| Crystal | Space group | System | Functional | Remark | Result | experiment |
|---|---|---|---|---|---|---|
| CoCuPt$_{2}$ | R3m, rhombohedral | (11$\bar{2}$0) surface plane, film 8.0 angstroms in thickness | DFT-HSE06 | doubtful: it includes the strain energy of another functional's geometry | surface energy 1.74 J/m2 | - |
| Au$_{8}$CuSn$_{2}$ | Immm, orthorhombic | Cu$_{Au}^{0}$ defect (12-fold site), 33-atom supercell | DFT-r2SCAN | - | mean radial shift ⟨Δr⟩ of the defect's first neighbours (negative if inward) -0.088 Å; maximum change in position of a host atom 0.585 Å | - |
| RhTa$_{5}$ | P4/mmm, tetragonal | (110) surface plane, film 6.9 angstroms in thickness | r2SCAN+D3(BJ)-ATM | - | surface energy 2.94 J/m2 | - |
| FeNi$_{6}$Pd | P$\bar{6}$m2, hexagonal | Fe$_{Ni}^{0}$ defect (site 1 of 2), 24-atom supercell | DFT-HSE06 | doubtful: the cells may be in different spin or electronic states, so their differences needn't come from the stated change | density of states within about 0.4 eV of the Fermi energy 0.308 states/eV per atom; spin polarisation near the Fermi level -38.76 %; M$_{tot}$ per cell 28.3 Bohr magnetons | - |
| ScTa2Ru | Immm | (100) surface, 9.5 Å film | DFT-PBEsol | - | surface energy 2.75 J/m2 | - |
| Pd$_{3}$Rh$_{3}$ScY$_{5}$ | Imm2, orthorhombic | - | DFT-HSE06 | - | cell volume per atom 20.1 Å³/atom | - |
| AcCuTeO6 | P312 | neutral O vacancy, 27-atom cell, from the pure elements | DFT-r2SCAN | doubtful: two programs disagree under PBEsol | energy of formation 2.33 eV | - |
| NbNiPt | Pmmn, orthorhombic | - | DFT-PBEsol | - | density of states within about 0.4 eV of the Fermi energy 0.683 states/eV per atom | - |
| CuF$_{6}$Pt | R$\bar{3}$, rhombohedral | Bi$_{Pt}$ defect, 1 in every 4 substituted | DFT-PBEsol | - | density of states within about 0.4 eV of the Fermi energy 0.376 states/eV per atom; spin polarisation near the Fermi level -49.83 %; M$_{tot}$ per cell 4.996 Bohr magnetons; maximum spin magnetic moment on a single atom 0.773 Bohr magnetons | - |
| Al$_{3}$Pt$_{2}$ | P$\bar{3}$m1, trigonal | Si$_{Pt}$ defect, 1 in every 18 substituted | PET-OMAD-S (machine-learned potential) | - | ΔE$_{sub}$ 3.32 eV | - |
| Ag$_{2}$BaSe$_{2}$SiTe$_{2}$ | C2, monoclinic | - | DFT (LDA) | doubtful: it includes the strain energy of another functional's geometry | enthalpy of formation -0.58 eV atom⁻¹ | - |
| AlC$_{2}$SnTi$_{6}$ | Fm$\bar{3}$m, cubic | - | DFT (LDA) | - | density of states within about 0.4 eV of the Fermi energy 0.835 states/eV per atom; energy of mixing ΔE$_{mix}$ (reference states: Ti$_{3}$AlC and Ti$_{3}$SnC, both in space group Pm$\bar{3}$m) -6.914 meV atom⁻¹ | - |
| delafossite CuO$_{2}$Sc | R$\bar{3}$m, rhombohedral | Ag$_{Cu}$ defect, 1 in every 7 substituted | DFT-HSE06 | - | calculated widest DOS gap near the Fermi level E$_{F}$ 3.691 eV; calculated occupied-unoccupied gap 3.691 eV | undoped CuO2Sc (3-layer polytype, R-3m): optical gap 3.88 eV (powder, UV-vis absorption spectra) |
| Mg2TaPt3 | P4/mmm | - | DFT (LDA) | doubtful: it includes the strain energy of another functional's geometry | enthalpy of formation -0.79 eV atom⁻¹ | - |
| NbRh | P4/mmm | (101) surface, 4.6 Å film | r2SCAN+D3(BJ) | - | calculated E$_{gap}$ 0.00 eV | bulk NbRh (L1_0, P4/mmm): band gap 0 eV (a metal, no gap) |
| AgAu$_{3}$Sn$_{2}$ | Cmcm, orthorhombic | (100) surface plane, film 12.0 angstroms in thickness | DFT-PBEsol | - | density of states within about 0.2 eV of the Fermi energy 0.316 states/eV per atom | - |
| Na2ZrCl6 | R-3 | sheet, 2 layers | HSE06+D3(BJ) | - | calculated E$_{gap}$ 5.13 eV | - |
| chalcopyrite As$_{2}$SnZn | I$\bar{4}$2d, tetragonal | Sc$_{Zn}$ defect, 25% Sc substitution | r2SCAN+D3(BJ)-ATM | - | calculated widest DOS gap near the Fermi level E$_{F}$ 0.542 eV; calculated occupied-unoccupied gap 0.000 eV | undoped As2SnZn (I-42d): band gap 0.7 eV (polycrystal, thermal gap from Arrhenius slope of high-temperature conductivity) |
| MgSnZr$_{6}$ | P$\bar{6}$m2, hexagonal | Sn$_{i}^{0}$ defect, vs. pure elements, 24 atoms/cell | rMS-RPBEl | doubtful: it includes the strain energy of another functional's geometry | energy of formation 2.60 eV | - |
| Si5C | P2/m | Ga substituting for Si (site 3 of 5), 1 in 20 | DFT (LDA) | doubtful: it includes the strain energy of another functional's geometry | ΔE$_{sub}$ 0.48 eV | - |
| B$_{2}$CY | Pbam, orthorhombic | P$_{B}$ defect (next to 1 B and 2 C), 1 in every 16 substituted | DFT-r2SCAN | - | unit-cell edge length a 6.802 Å; unit cell dimension b 6.851 Å; lattice constant c 3.787 Å; avg. dopant–NN distance (3 neighbors) 1.814 Å; relative change in mean atomic volume 2.506 % | - |
| NiAs-type NbS | P63/mmc | (11-20) surface, 8.1 Å film | DFT-PBEsol | - | calculated E$_{gap}$ 0.00 eV | - |
| CMoV | P3m1, trigonal | - | DFT-HSE06 | - | density of states within about 0.4 eV of the Fermi energy 0.372 states/eV per atom; Voigt–Reuss–Hill shear modulus 167.3 GPa; isotropic Young's modulus in the Voigt–Reuss–Hill (VRH) scheme 418.3 GPa; elastic stiffness c11 554.8 GPa; elastic stiffness c12 131.8 GPa; elastic stiffness c13 157.1 GPa | - |
| W3TaMo2Al2 | Pmm2 | - | PET-OMAD-S (machine-learned potential) | - | bulk elastic modulus 227 GPa | - |